Calculated properties

crystal & space group & case & observed & functional & remark & result \\
\hline
BaTiO$_3$ & Pm, monoclinic & +1% equibiaxial strain in (001) & unstrained BaTiO3 (R3m): volume 12.84 Å³/atom (diffraction) & rigid-ion Morse (force field) & doubtful & atomic volume 13 Å³ per atom \\
HfGe$_3$O$_8$ & C2/m, monoclinic & - & - & GGA-PBEsol & - & electron effective mass 0.29 m₀ \\
AgNO3 & R-3c & - & a = 5.174, c = 17.018 Å (calcite type (NaNO3 structure), hexagonal cell, 483 K) & r²SCAN & doubtful & length of lattice vector c 16.95 Å \\
MgCd$_2$SeTe$_2$ & P3m1, trigonal & -2.4% axial strain along [1-100] at fixed cross-section & - & PET-OMat-S (machine-learned potential) & - & E$_{strained}$ − E$_{unstrained}$ 3.703 meV/atom; uniaxial stress (tension positive) -1.494 GPa \\
ZnSnO$_2$ & P2$_1$/m, monoclinic & - & - & MACE-MPA-0 (machine-learned potential) & doubtful: it includes the strain energy of another functional's geometry & E$_{form}$ -1.3 eV atom⁻¹ \\
MgSnS2 & P4/nmm & at 4 GPa & - & optB88-vdW & - & computed lowest direct bandgap 1.123 eV \\
FeNiB$_2$ & I-4m2, tetragonal & -3.6% equibiaxial strain in (001) & - & GGA-PBE & - & atomic volume 8 Å³ per atom \\
PtSi & Pnma, orthorhombic & at 12 GPa & PtSi (Pnma) at ambient pressure: volume 14.79 Å³/atom (diffraction) & PET-MAD-S 1.6 (machine-learned potential) & - & atomic volume 14 Å³ per atom \\
BiSbSe$_3$ & R3m, rhombohedral & at 4 GPa & - & GGA-PBEsol & - & atomic volume 24 Å³ per atom \\
Hg$_2$CdTe$_3$ & C2, monoclinic & +2.4% equibiaxial strain in (001) & - & SCAN & - & computed lowest direct bandgap 0.965 eV \\
Bi$_2$As$_4$SeTe$_8$ & Cm, monoclinic & - & - & r²SCAN+D3(BJ) & - & atomic volume 30 Å³ per atom \\
K$_2$Nb$_4$V$_2$O$_{13}$ & C2/m, monoclinic & - & - & PBE+U & - & maximum site-projected spin moment 2.520 μ_B \\